Simulation summary

ScInAl2N4 [P4/mmm]
functional: SCAN
remark: doubtful
conduction-band effective mass: 0.33 m0

Zn₃GeO₄ [R3m]
functional: rev-vdW-DF2
remark: doubtful: the gap is so narrow that the bands may be inverted
harmonic average of the effective mass of holes over crystal directions: 3.362 m0

SnRe₂WTe₈ [Pm], pressurized to 6 GPa
functional: DFT-LDA
average DOS within approximately ±0.4 eV of the Fermi level: 0.538 states/eV per atom

CuNaO [F-43m]
functional: DFT (PBE)
volume: 12.7 A^3/atom
experiment: CuNaO (I4/m): volume 15.31 Å³/atom (diffraction)

Sr2HfSnO6 [I4/m]
functional: DFT-LDA
formation energy: -3.35 eV/atom

MnTe [Fm-3m]
functional: HSE06 hybrid DFT
magnetic moment per atom: 2.48 μB per atom

RuO₄ [C2/c], +1.5% biaxial strain parallel to (100), zero out-of-plane strain
functional: r²SCAN+D3(BJ)
calculated bandgap: 2.62 eV

Pb₃Ge₁₃ [P3m1]
functional: PET-OMat-S (machine-learned potential)
volume: 27.4 A^3/atom

IrPbAs₂ [R3m], pressurized to 4 GPa
functional: DFT (PBEsol)
cell parameter a: 3.797 angstrom
density ρ: 9.545 g/cm3
⟨dNN⟩: 2.437 angstrom
mean distance d_avg of the 4 nearest atoms from the Ir site: 2.345 angstrom

WMoSe6 [P4mm]
functional: DFT (PBE)
density ρ: 4.159 g/cm3
⟨dNN⟩: 2.353 angstrom
cell parameter a: 6.687 angstrom
c-axis lattice parameter: 6.729 angstrom
average distance from the Se site to its first coordination shell: 2.414 angstrom

Cd₄Se₂STe [Pmm2], +3% [100] uniaxial strain
functional: DFT (PBE)
volume: 30.5 A^3/atom

Al₃P₂As [Pmm2], +2.4% shear deformation between [001] and [100]
functional: r2SCAN meta-GGA
harmonic average of the effective mass of holes over crystal directions: 0.342 m0